DFT results

OsCoGdSi2 [I-4m2]; r2SCAN; mean atomic volume: 15.9 A^3/atom
HgAlSeBr [P3m1]; r2SCAN+rVV10; mean atomic volume: 29.0 A^3/atom
BiNi5La12 [Immm]; r2SCAN; mean atomic volume: 29.3 A^3/atom
Au2PtBa5O [Cmc2_1]; r2SCAN; mean atomic volume: 34.7 A^3/atom
Na3NdTb2Se6 [C2/m]; r2SCAN+rVV10; mean atomic volume: 25.8 A^3/atom
Rh2CeSi [Cmcm]; r2SCAN; mean atomic volume: 18.2 A^3/atom; vs observed: volume 18.22 Å³/atom (diffraction)
Np3YRb4Se8 [R-3m]; r2SCAN+rVV10; mean atomic volume: 31.6 A^3/atom
GaRu3Y2 [R-3m]; r2SCAN; mean atomic volume: 17.9 A^3/atom
ZnNi5Fe4 [Pmmm]; r2SCAN; mean atomic volume: 11.3 A^3/atom
RuFeV2As2 [Pm]; r2SCAN; mean atomic volume: 14.7 A^3/atom
Ni2Ca3 [R-3]; r2SCAN; mean atomic volume: 24.6 A^3/atom
CrCoO4H2 [P-3m1]; r2SCAN+U; mean atomic volume: 8.0 A^3/atom
Cu2Pd9Ti [P4/mmm]; r2SCAN; mean atomic volume: 14.4 A^3/atom
Ir6Zr5Sc [C2/m]; r2SCAN; mean atomic volume: 17.6 A^3/atom
FePd9In2 [P4/mmm]; r2SCAN; mean atomic volume: 15.4 A^3/atom
WTi2 [P-3m1]; r2SCAN; mean atomic volume: 16.3 A^3/atom
Zr2CAs [P6_3/mmc]; r2SCAN; mean atomic volume: 16.5 A^3/atom
Pt4Fe3W2 [C2/m]; r2SCAN; mean atomic volume: 14.2 A^3/atom
FeMnBr6 [C2/c]; r2SCAN+U+rVV10; mean atomic volume: 27.7 A^3/atom
ZrTa2Al4 [I4/mmm]; r2SCAN; mean atomic volume: 17.4 A^3/atom
LiGd(CO3)2 [C2/c]; r2SCAN; mean atomic volume: 10.5 A^3/atom
In3Zr2Hf4N3 [C2/c]; r2SCAN; mean atomic volume: 17.0 A^3/atom
TaNi12Ga3 [P4/mmm]; r2SCAN; mean atomic volume: 11.3 A^3/atom
Ni14NbHf [P4/mmm]; r2SCAN; mean atomic volume: 11.5 A^3/atom